In<sub>2</sub>Ge<sub>2</sub>S<sub>7</sub> in C2/m was studied in hybrid DFT (HSE06) (remark: doubtful: it relaxed to a cell whose proportions differ from the given one's by over 8%), where its calculated minimum direct band gap equals 1.126 eV and its harmonic average of the effective mass of holes over crystal directions equals 0.317 m_e.
Within HISS, LiCaYF<sub>6</sub> in P3 is found to have a calculated energy gap of 11.6 eV.
AuSiAs in R3m was studied in r2SCAN+SOC, where its m<sub>e</sub>* equals 0.17 m_e.
Within DFT (r2SCAN), Ba<sub>2</sub>Sb in Fm-3m is found to have an average DOS within approximately ±0.2 eV of the Fermi level of 0.679 states/eV per atom, a mean carrier speed at the Fermi energy of 3.835 10⁵ m/s, a direction-averaged Drude plasma frequency of 2.486 eV and a direction-averaged ρλ of 35.30 10⁻¹⁶ Ω m².
Within HSEsol, ordered Sn<sub>0.5</sub>Ge<sub>0.5</sub>S<sub>2</sub> in Cmmm is found to have an atomic volume of 21 Å3/atom.
CuInS<sub>2</sub> in R3m was studied in DFT-PBEsol, where its E<sub>form</sub> equals -0.4 eV atom⁻¹. When CuInS2 (I-42d) is measured, the formation enthalpy is -221.7 kJ/mol.
Within HSEsol, ZnSnP<sub>2</sub> in P-4m2 ((001) plane strained biaxially by -2%) is found to have a calculated minimum direct band gap of 1.420 eV. As measured, unstrained ZnSnP2 (I-42d) has a band gap of 1.66 eV.
Within DFT (r2SCAN), NiAuIn<sub>4</sub> in P4/mmm is found to have a unit-cell edge length a of 4.450 Å, a unit-cell parameter c of 6.504 Å, a ρ of 9.217 g/cm3 and a ⟨d<sub>NN</sub>⟩ of 2.708 Å.